Computed values

When AlB2-type B2Y (space group P6/mmm) is calculated with DFT-PBEsol, the room-temperature resistivity is 13 μΩ cm. When it is measured, the resistivity is 39 μΩ cm (298 K).
We ran DFT-PBEsol on AuHf2 (space group I4/mmm) and found that its room-temperature resistivity is 27 μΩ cm.
We ran DFT-r2SCAN on B2 YZn (+3% uniaxial deformation along [001], cell otherwise fixed) and found that its room-temperature resistivity is 40 μΩ cm. Measurements on unstrained YZn (β' (ordered beta-brass type), Pm-3m) find a resistivity of 30 μΩ cm (single crystal, 298 K, approximate value).
When rutile IrO2 (external pressure of 1.5 GPa) is calculated with DFT-PBEsol, the room-temperature resistivity is 8 μΩ cm. Measurements on IrO2 (P42/mnm) at ambient pressure find a resistivity of 30 μΩ cm (295 K).
We ran DFT-PBEsol on AsNbSi (space group P4/nmm) (biaxial ε_∥ = -1%, (001) plane) (remark: doubtful) and found that its room-temperature resistivity is 35 μΩ cm. Experiment gives unstrained AsNbSi (P4/nmm) a resistivity of 410 μΩ cm (300 K).
When rock-salt SSc (space group Fm-3m) (external pressure of 4 GPa) is calculated with DFT-PBEsol (remark: doubtful), the room-temperature resistivity is 22 μΩ cm. Measurements on SSc (Fm-3m) at ambient pressure find a resistivity of 20 μΩ cm (300 K).
We ran DFT-r2SCAN on bcc Li (body-centred cubic before optimization) and found that its room-temperature resistivity is 10 μΩ cm. In the lab, it shows a resistivity of 8.55 μΩ cm (273 K, conductivity).
When NbTa (space group Pm-3m) (fixed NbW cell) is calculated with DFT-PBEsol, the room-temperature resistivity is 11 μΩ cm. Measurements on unstrained Nb0.5Ta0.5 (alloy, Im-3m) find a resistivity of 16.66 μΩ cm (300 K, drawn wire).
When A15 Nb3Sb (external pressure of 6 GPa) is calculated with DFT-PBEsol (remark: doubtful), the room-temperature resistivity is 54 μΩ cm. Experimentally, Nb3Sb (Pm-3n) at ambient pressure has a resistivity of 70 μΩ cm (single crystal, 295 K, spot-welded leads).
We ran DFT-r2SCAN on B2 AlRu (external pressure of 5 GPa) and found that its room-temperature resistivity is 6 μΩ cm. Measurements on AlRu (Pm-3m) at ambient pressure find a resistivity of 14.3 μΩ cm (polycrystal, 300 K, van der Pauw).
We ran DFT-PBEsol on gamma-AlTi (space group P4/mmm) (external pressure of 2 GPa) and found that its room-temperature resistivity is 19 μΩ cm. Experiment gives AlTi (phase not stated) at ambient pressure a resistivity of 48.5 μΩ cm (fused sample).
When CrB-type BTa is calculated with DFT-r2SCAN, the room-temperature resistivity is 9 μΩ cm. Measurements on it find a resistivity of 100 μΩ cm (rhombic).
When rock-salt LaS is calculated with DFT-PBEsol, the room-temperature resistivity is 15 μΩ cm. In experiments on LaS (Fm-3m), the resistivity is 25 μΩ cm (295 K).
We ran DFT-r2SCAN on Pt (space group Fm-3m) (-2.4% uniaxial strain along [110]) and found that its room-temperature resistivity is 10 μΩ cm. In the lab, unstrained Pt (Fm-3m) shows a resistivity of 10.5 μΩ cm (bulk value).
When CHfOZr (space group P4/mmm) (fixed HfZrCN cell) is calculated with DFT-PBEsol, the room-temperature resistivity is 21 μΩ cm.
When IrRhPt2 (space group P3m1) is calculated with DFT-PBEsol, the room-temperature resistivity is 13 μΩ cm.